Calculated properties

| compound | symmetry | case | method | remark | result | expt. |
|---|---|---|---|---|---|---|
| trirutile ZnSb2O6 | - | single point on the r2SCAN geometry | G0W0@HSE06 | - | calculated band gap 3.71 eV | band gap = 3.31 eV (single crystal, 295 K, UV-vis absorption edge) |
| cesium thulium zinc telluride (CsTmZnTe3) | Cmcm | - | HSE06 | - | volume 36.5 Å³ per atom | volume = 34.86 Å³/atom (153 K, diffraction) |
| potassium copper thorium sulfide (K3Cu3Th2S7) | Cmcm | - | r2SCANh | - | formation energy -1.58 eV per atom | - |
| double perovskite FeNaCs2Cl6 | Fm-3m | - | PBE+D3 | the highest of several | LO phonon at Γ 279 cm⁻¹ | - |
| CuBaSF | P4/nmm | single point on the r2SCAN geometry | LC-ωPBE | - | calculated least direct gap 7.57 eV | band gap = 3.2 eV (298 K, bulk sample, undoped) |
| EuK2GeSe5 | P21/c | - | revPBE | it relaxed far from the starting structure | spin moment of Eu 6.80 μB | - |
| half-Heusler SnPtTi | - | - | vdW-DF2 | - | volume 21.7 Å³ per atom | volume = 19.48 Å³/atom (diffraction) |
| trigonal SbI3 | - | geometry from r2SCAN plus rVV10 nonlocal correlation | CAM-B3LYP | - | calculated band gap 4.96 eV | band gap = 2.2 eV |
| sodium magnesium fluoride (NaMgF3) | Pnma | - | MS2 | - | calculated least direct gap 7.48 eV | - |
| Mn4Be3Si3O12S | P-43n | - | vdW-DF2 | - | formation energy -2.52 eV per atom | - |
| CaMg2 | P63/mmc | - | revPBE+D3 | - | lattice constant a 6.112 Å; lattice constant c 9.886 Å | a = 6.239, c = 10.146 Å (hexagonal) |
| AlB2-type HfB2 | P6/mmm | on the r2SCAN structure | RPA | - | cohesive energy 6.87 eV per atom | cohesive energy = 7.24 eV per atom (hexagonal, atomization energy from thermochemical data at 298 K) |